When ordered HgSe₀.₇₅S₀.₂₅ (Cc) is calculated with HSE06+D3(BJ), the optical transition energy (median) is 4.936 eV.
When MgIrLi2 (I4/mmm) is calculated with HSE03 (remark: doubtful), the density of states within about 0.2 eV of the Fermi energy is 0.336 states/eV per atom and the average Fermi velocity is 7.191 10⁵ m/s.
We ran TPSS on PdS₂Tl₂ (Cmc2₁) (remark: doubtful: it includes the strain energy of another functional's geometry) and found that its formation energy per atom is -0.3 eV per atom.
When C₂InSnTa₄ (P-6m2) is calculated with GAM, the volume per atom is 15 Å³/atom.
When NbMoCu3Al3 (Pmm2) (-1.2% uniaxial strain along [001]) is calculated with PET-OMAD-S (machine-learned potential), the volume per atom is 14 Å³/atom.
When As₂BaGe₂ (P4₂mc) is calculated with DFT-HSE06, the volume per atom is 27 Å³/atom. Experiment gives it a volume of 26.26 Å³/atom (diffraction).
We ran DFT-PBEsol on Li₃S₃Sb (R-3) (biaxially strained by +2% in the (0001) plane) and found that its computed minimum direct band gap is 2.051 eV.
We ran DFT-r2SCAN on Ag₂GeS₂Se₂Sr (P1) (P1 ordering, 50% unlike pairs) and found that its E − E(C2 ordering) is 0.504 meV/atom.
When Au₂IrMg₃ (P4/mmm) is calculated with DFT (LDA), the formation energy per atom is -0.5 eV per atom.
When CrF₆K (R-3) (120° spin spiral) is calculated with DFT-r2SCAN, the computed band gap is 0.6 eV.
We ran DFT-HSE06 on AsGa₄In₂PSb₄ (Cm) and found that its computed band gap is 0.0 eV.
We ran MS1 on Au₂CrPt₉ (P4/mmm) and found that its total magnetic moment per atom is 0.3 μ_B/atom.